Calculated properties

compound & symmetry & system & theory & remark & net magnetic moment μ [μB/atom] & experiment \\
\hline
CuZnP2O7 & C2/m & - & DFT (PBEsol) & not the ground state & 0.09 & - \\
rock-salt plutonium antimonide & - & - & PBEsol+SOC & - & 2.33 & saturation moment per atom = 0.34 μB (single crystal, 5 K, SQUID magnetization) \\
orthorhombic Fe$_{5}$Ir & #65 & - & vdW-DF & - & 2.17 & - \\
trigonal Ti$_{2}$TaV$_{3}$C$_{4}$ & #164 & at 12 gigapascals & hybrid DFT (HSE06) & - & 0.24 & - \\
MnTaSe3 & P21/m & - & rVV10 & - & 0.00 & - \\
FeCo4Pt6Rh & Pmm2 & - & vdW-DF2 & - & 0.99 & - \\
Co4PdCu & Cm & - & DFT (r2SCAN) & - & 1.30 & - \\
tetragonal GdSH & #129 & at 6 gigapascals & BEEF-vdW & - & 2.33 & - \\
orthorhombic MnCoSn & #63 & - & hybrid DFT (HSE06) & doubtful: it relaxed to a cell whose proportions differ from the given one's by over 8% & 1.89 & MnCoSn (Ni2In type, P63/mmc): saturation moment per atom = 0.7 μB \\
rhombohedral GdCuF$_{6}$ & #166 & keeping the LaCuF$_{6}$ lattice & DFT (PBEsol) & - & 1.12 & - \\
Sr2FeO3Cl & P4/nmm & - & rev-vdW-DF2 & - & 0.60 & - \\
rhombohedral TlAgMnSnCl$_{6}$ & #146 & keeping the TlAgMnSnBr$_{6}$ lattice & DFT (r2SCAN) & - & 0.50 & - \\